{"formula": "cubic Ba2BiTaO6", "xc": "PBE", "calculated Eg (direct) [eV]": 2.684, "observed": "Ba2BiTaO6 (R-3): band gap 3.2 eV (film, 40 nm, optical absorption)"}
{"formula": "SnPbSi2O8", "sg": "Imm2", "xc": "HSE06@PBE", "calculated Eg (direct) [eV]": 3.087}
{"formula": "K4InTaCl12", "sg": "R-3m", "case": "-1.5% biaxial strain in the (0001) plane", "xc": "HSE06@PBE", "calculated Eg (direct) [eV]": 3.084}
{"formula": "rubidium platinum carbide (Rb2PtC2)", "sg": "P-3m1", "xc": "TPSS", "calculated Eg (direct) [eV]": 1.167}
{"formula": "barium calcium titanium oxide (BaCaTi2O6)", "sg": "Amm2", "xc": "PBEsol+U", "calculated Eg (direct) [eV]": 2.391}
{"formula": "hexagonal yttrium monoaluminate", "sg": "P6_3/mmc", "case": "+4.5% biaxial strain parallel to (11-20), zero out-of-plane strain", "xc": "PBE", "calculated Eg (direct) [eV]": 3.324}
{"formula": "WMoSe2S2", "sg": "P-6m2", "xc": "GFN1-xTB (tight binding)", "remark": "doubtful: it relaxed to a cell whose proportions differ from the given one's by over 8%", "calculated Eg (direct) [eV]": 0.540, "observed": "WMoSe2S2 (alloy, P63/mmc): optical gap 1.74 eV (nanostructure, UV-Vis absorbance)"}
{"formula": "bixbyite aluminum(III) oxide", "sg": "Ia-3", "xc": "PBE", "calculated Eg (direct) [eV]": 5.319, "observed": "Al2O3 (α, R-3c): band gap 8.8 eV (direct)"}